DFT results

InAl5 (space group #123) by DFT (r2SCAN) → lattice parameter a 2.939 Å, lattice parameter c 12.22 Å, theoretical density 3.928 g/cm^3, average nearest-neighbor distance ⟨d_NN⟩ 2.825 Å
spinel Mg2GeO4 by DFT (r2SCAN) → lattice parameter a 8.248 Å, theoretical density 4.386 g/cm^3, average nearest-neighbor distance ⟨d_NN⟩ 1.863 Å [observed: a = 8.255 Å (spinel), density = 4.389 g/cm³ (spinel, single crystal, 298 K)]
Ba4O3 (space group P-43m), +2.4% biaxial strain in the (111) plane by hybrid DFT (HSE06) → lattice parameter a 6.102 Å, theoretical density 4.372 g/cm^3, average nearest-neighbor distance ⟨d_NN⟩ 2.548 Å, shortest center-to-vertex distance in the Ba coordination polyhedron 2.540 Å, maximum first-shell bond length around barium 2.600 Å, lattice strain perpendicular to the (111) planes -2.300 %
CaTl2I4 (space group #12), uniaxial [010] strain of -3.6% by DFT-PBEsol → lattice parameter a 15.68 Å, unit-cell parameter b 4.422 Å, theoretical density 5.548 g/cm^3, average nearest-neighbor distance ⟨d_NN⟩ 3.164 Å, shortest center-to-vertex distance in the I coordination polyhedron 3.088 Å, maximum first-shell bond length around iodine 3.372 Å
Hf2ZnIn (space group #123) by DFT (r2SCAN) → lattice parameter a 3.047 Å, lattice parameter c 8.402 Å, theoretical density 11.44 g/cm^3, average nearest-neighbor distance ⟨d_NN⟩ 2.918 Å
InAl2N3 (space group P-3m1), +1.6% uniaxial strain along [11-20] by DFT (r2SCAN) → lattice parameter a 3.002 Å, lattice parameter c 7.444 Å, theoretical density 5.965 g/cm^3, average nearest-neighbor distance ⟨d_NN⟩ 2.078 Å, shortest center-to-vertex distance in the In coordination polyhedron 2.260 Å, maximum first-shell bond length around indium 2.279 Å
LuGaNb2O8 (space group Cm) by DFT (r2SCAN) → lattice parameter a 12.89 Å, unit-cell parameter b 3.873 Å, lattice parameter c 6.858 Å, theoretical density 5.663 g/cm^3, average nearest-neighbor distance ⟨d_NN⟩ 1.921 Å, angle between the a and c axes of the conventional cell 106.9 deg
La2FeZnO6 (space group #148), under 10 GPa by DFT-PBEsol → lattice parameter a 5.411 Å, lattice parameter c 12.85 Å, theoretical density 7.571 g/cm^3, average nearest-neighbor distance ⟨d_NN⟩ 1.971 Å, shortest center-to-vertex distance in the La coordination polyhedron 2.393 Å, maximum first-shell bond length around lanthanum 2.693 Å
ordered Rb0.5Li0.5Br (space group #71), under 3 GPa by DFT (r2SCAN) → lattice parameter a 4.109 Å, unit-cell parameter b 7.135 Å, lattice parameter c 15.11 Å, theoretical density 3.782 g/cm^3, average nearest-neighbor distance ⟨d_NN⟩ 2.650 Å, shortest center-to-vertex distance in the Br coordination polyhedron 2.417 Å
Pd4InGaAl4 (space group C2/m), at 3 GPa by DFT (r2SCAN) → lattice parameter a 12.70 Å, unit-cell parameter b 4.270 Å, lattice parameter c 7.441 Å, theoretical density 7.287 g/cm^3, average nearest-neighbor distance ⟨d_NN⟩ 2.501 Å, shortest center-to-vertex distance in the Al coordination polyhedron 2.472 Å
ordered Si0.25Ge0.75O2 (space group #81), (001) biaxial strain, ε = -1.2% by hybrid DFT (HSE06) → lattice parameter a 4.998 Å, lattice parameter c 7.620 Å, theoretical density 3.262 g/cm^3, average nearest-neighbor distance ⟨d_NN⟩ 1.688 Å, shortest center-to-vertex distance in the Si coordination polyhedron 1.622 Å, maximum first-shell bond length around silicon 1.622 Å
SiBr2Cl (space group C2/m), at 2 GPa by HSE06+D3 → lattice parameter a 6.138 Å, unit-cell parameter b 11.02 Å, lattice parameter c 7.025 Å, theoretical density 3.228 g/cm^3, average nearest-neighbor distance ⟨d_NN⟩ 2.105 Å, shortest center-to-vertex distance in the Cl coordination polyhedron 2.025 Å
Ba2Ag5LaSe5S (space group Cm) by DFT (r2SCAN) → lattice parameter a 14.41 Å, unit-cell parameter b 4.398 Å, lattice parameter c 11.58 Å, theoretical density 6.255 g/cm^3, average nearest-neighbor distance ⟨d_NN⟩ 2.739 Å, angle between the a and c axes of the conventional cell 93.88 deg
α-AgGaO2 (space group R-3m) by DFT-PBEsol → lattice parameter a 2.987 Å, lattice parameter c 18.55 Å, theoretical density 7.286 g/cm^3, average nearest-neighbor distance ⟨d_NN⟩ 2.019 Å, shortest center-to-vertex distance in the Ga coordination polyhedron 1.997 Å, maximum first-shell bond length around gallium 1.997 Å [observed: a = 2.989, c = 18.523 Å (3-layer polytype, powder XRD)]
Ca3ZnO4 (space group Cmmm), -0.8% uniaxial strain along [001] by DFT (r2SCAN) → lattice parameter a 6.561 Å, unit-cell parameter b 9.435 Å, lattice parameter c 3.277 Å, theoretical density 4.086 g/cm^3, average nearest-neighbor distance ⟨d_NN⟩ 2.293 Å, shortest center-to-vertex distance in the Zn coordination polyhedron 2.241 Å
ZrCrGe (space group #139) by DFT (r2SCAN) (remark: doubtful: the cells may be in different spin or electronic states, so their differences needn't come from the stated change) → lattice parameter a 3.755 Å, lattice parameter c 13.85 Å, theoretical density 7.343 g/cm^3, average nearest-neighbor distance ⟨d_NN⟩ 2.606 Å, mean Cr–neighbor distance (8 nearest neighbors) 2.602 Å
LiO (space group #136) by DFT (r2SCAN) → lattice parameter a 4.728 Å, lattice parameter c 3.437 Å, theoretical density 1.983 g/cm^3, average nearest-neighbor distance ⟨d_NN⟩ 1.708 Å, shortest center-to-vertex distance in the O coordination polyhedron 1.510 Å, maximum first-shell bond length around oxygen 1.510 Å [observed: LiO (P63/mmc): density = 2.31 g/cm³]
Ga2AlN3 (space group #119), uniaxial [110] strain of -1.6% by DFT (r2SCAN) → lattice parameter a 3.139 Å, lattice parameter c 13.43 Å, theoretical density 5.230 g/cm^3, average nearest-neighbor distance ⟨d_NN⟩ 1.918 Å, shortest center-to-vertex distance in the N coordination polyhedron 1.892 Å, maximum first-shell bond length around nitrogen 1.950 Å
GaAl3N3P (space group #38), under 10 GPa by DFT (r2SCAN) → lattice parameter a 3.237 Å, unit-cell parameter b 6.586 Å, lattice parameter c 9.029 Å, theoretical density 3.859 g/cm^3, average nearest-neighbor distance ⟨d_NN⟩ 1.947 Å, shortest center-to-vertex distance in the N coordination polyhedron 1.901 Å
TaNb2Au6 (space group #166) by DFT (r2SCAN) → lattice parameter a 8.063 Å, lattice parameter c 8.237 Å, theoretical density 16.63 g/cm^3, average nearest-neighbor distance ⟨d_NN⟩ 2.702 Å, shortest center-to-vertex distance in the Au coordination polyhedron 2.685 Å, maximum first-shell bond length around gold 3.022 Å
scheelite ScVO4 by DFT (r2SCAN) → lattice parameter a 4.865 Å, lattice parameter c 10.63 Å, theoretical density 4.221 g/cm^3, average nearest-neighbor distance ⟨d_NN⟩ 1.809 Å [observed: ScVO4 (I41/amd): density = 3600 kg/m³]
4Ha-TaSe2, (0001) biaxial strain, ε = -2% by r²SCAN+D3(BJ) → lattice parameter a 3.379 Å, lattice parameter c 25.84 Å, theoretical density 8.810 g/cm^3, average nearest-neighbor distance ⟨d_NN⟩ 2.575 Å, shortest center-to-vertex distance in the Se coordination polyhedron 2.573 Å, maximum first-shell bond length around selenium 2.577 Å [observed: unstrained TaSe2 (4Ha, P-6m2): a = 3.436 Å, density = 8.665 g/cm³]
CaO2 (space group #33), (001) biaxial strain, ε = -2% by DFT (r2SCAN) → lattice parameter a 6.895 Å, unit-cell parameter b 3.509 Å, lattice parameter c 6.022 Å, theoretical density 3.285 g/cm^3, average nearest-neighbor distance ⟨d_NN⟩ 1.777 Å, shortest center-to-vertex distance in the Ca coordination polyhedron 2.348 Å [observed: CaO2 (Pna21): a = 7.103, b = 3.594, c = 5.926 Å (synchrotron powder X-ray diffraction, on the paper's own axes); unstrained CaO2 (I4/mmm): density = 3.23 g/cm³]
ZrVS4 (space group #10) by r²SCAN+D3(BJ) → lattice parameter a 5.719 Å, unit-cell parameter b 3.488 Å, lattice parameter c 6.021 Å, theoretical density 3.738 g/cm^3, average nearest-neighbor distance ⟨d_NN⟩ 2.426 Å, mean Zr–neighbor distance (6 nearest neighbors) 2.532 Å
HgGaBr4 (space group #2), under 4.5 GPa by r²SCAN+D3(BJ) → lattice parameter a 6.339 Å, unit-cell parameter b 6.283 Å, lattice parameter c 9.319 Å, theoretical density 6.276 g/cm^3, average nearest-neighbor distance ⟨d_NN⟩ 2.350 Å, shortest center-to-vertex distance in the Hg coordination polyhedron 2.544 Å
In5As3S3 (space group Pmm2) by DFT (r2SCAN) → lattice parameter a 4.192 Å, unit-cell parameter b 12.54 Å, lattice parameter c 5.994 Å, theoretical density 4.719 g/cm^3, average nearest-neighbor distance ⟨d_NN⟩ 2.518 Å, mean S–neighbor distance (2 nearest neighbors) 2.491 Å
ZrTe2 (space group #166), under 3 GPa by r²SCAN+D3(BJ) → lattice parameter a 3.891 Å, lattice parameter c 20.03 Å, theoretical density 6.569 g/cm^3, average nearest-neighbor distance ⟨d_NN⟩ 2.874 Å, shortest center-to-vertex distance in the Zr coordination polyhedron 2.874 Å, maximum first-shell bond length around zirconium 2.874 Å [observed: ZrTe2 (P-3m1) at ambient pressure: density = 6.38 g/cm³]
YAg2Si2 (space group #69) by DFT (r2SCAN) → lattice parameter a 5.844 Å, unit-cell parameter b 5.855 Å, lattice parameter c 10.74 Å, theoretical density 6.520 g/cm^3, average nearest-neighbor distance ⟨d_NN⟩ 2.573 Å, mean Si–neighbor distance (5 nearest neighbors) 2.521 Å
Ga2S2Te (space group Cc) by DFT (r2SCAN) → lattice parameter a 11.59 Å, unit-cell parameter b 7.042 Å, lattice parameter c 7.482 Å, theoretical density 4.217 g/cm^3, average nearest-neighbor distance ⟨d_NN⟩ 2.318 Å, angle between the a and c axes of the conventional cell 121.3 deg
Zn2BiSbO6 (space group R-3) by DFT (r2SCAN) → lattice parameter a 5.324 Å, lattice parameter c 16.03 Å, theoretical density 7.056 g/cm^3, average nearest-neighbor distance ⟨d_NN⟩ 2.016 Å
1T-PdSe2 (space group P-3m1), -2% uniaxial strain along [0001] by DFT (r2SCAN) → lattice parameter a 3.771 Å, lattice parameter c 4.929 Å, theoretical density 7.232 g/cm^3, average nearest-neighbor distance ⟨d_NN⟩ 2.529 Å, shortest center-to-vertex distance in the Pd coordination polyhedron 2.529 Å, maximum first-shell bond length around palladium 2.529 Å [observed: unstrained PdSe2 (distorted pyrite-type orthorhombic, Pbca): density = 6.77 g/cm³]
Sr2Ag3In (space group #8), under 1 GPa by DFT (r2SCAN) → lattice parameter a 11.04 Å, unit-cell parameter b 4.897 Å, lattice parameter c 7.776 Å, theoretical density 6.529 g/cm^3, average nearest-neighbor distance ⟨d_NN⟩ 2.982 Å, shortest center-to-vertex distance in the Ag coordination polyhedron 2.815 Å